Calculated properties

CaCu2Ge in P63/mmc, (10-10) surface, 3.6 Å film by HSE (remark: doubtful: it includes the strain energy of another functional's geometry) → surface energy 1.18 J/m2
Cl2 N3 S2 V1 in No. 2 by HSE06+D3 → volume 19.4 Å³/atom
Si5 Sn2 in No. 1, Al at the Si position (site 10 of 10), 1 of 20 replaced by TM (remark: doubtful: it includes the strain energy of another functional's geometry) → substitution energy 0.40 eV
tetragonal spinel GeCu2O4 by BEEF-vdW → largest spin moment on one atom 0.581 μB [measured: ordered moment = 0.89 μB (for Cu, roughly, at 2 K, by neutron diffraction, on a powder)]